Computed values

## Th2N2Te (I4/mmm)
rev-vdW-DF2 results
net moment: 0.00 μB per atom

## Al3CoNi2Th3 (P-62m)
r2SCAN meta-GGA results
energy of formation: -0.54 eV per atom

## GdHg2 (P6/mmm)
r²SCAN+rVV10 results
remark: the magnetic order is undecided
largest atomic moment: 7.31 μB
magnetisation: 1.25 T
size of the spin polarisation at Fermi level: 24 %
lead of parallel spins over the best other order: 0.0 meV per magnetic atom

## Ba2Eu2Hf3O10 (I4/mmm)
DFT (PBE) results
calculated band gap: 0.19 eV

## LiZr2N3 (R-3m)
r2SCAN meta-GGA results
net moment: 0.00 μB per atom

## As2Fe2Li (P2_1)
r2SCAN meta-GGA results
net moment: 0.00 μB per atom

## NaVO2 (R-3m)
r2SCAN meta-GGA results
calculated band gap: 0.50 eV

## (C2H10N2)(Br2)Br2 (C2/c)
HSE06+D3 results
calculated least direct gap: 3.57 eV
density: 2.74 g/cm³

## AlB4U (Cmmm)
r2SCAN meta-GGA results
volume: 10.2 Å³ per atom

## FeOCl·H2O (Aem2)
r²SCAN+rVV10 results
density: 2.35 g/cm³
cohesive energy: 3.97 eV/atom

## BaS2Sn (R-3m)
r²SCAN+rVV10 results
volume: 28.6 Å³ per atom
measured: BaS2Sn (P21/c): volume = 28.57 Å³/atom (diffraction)

## BaNO3SbSr (Imm2)
r2SCAN meta-GGA results
bulk modulus: 115 GPa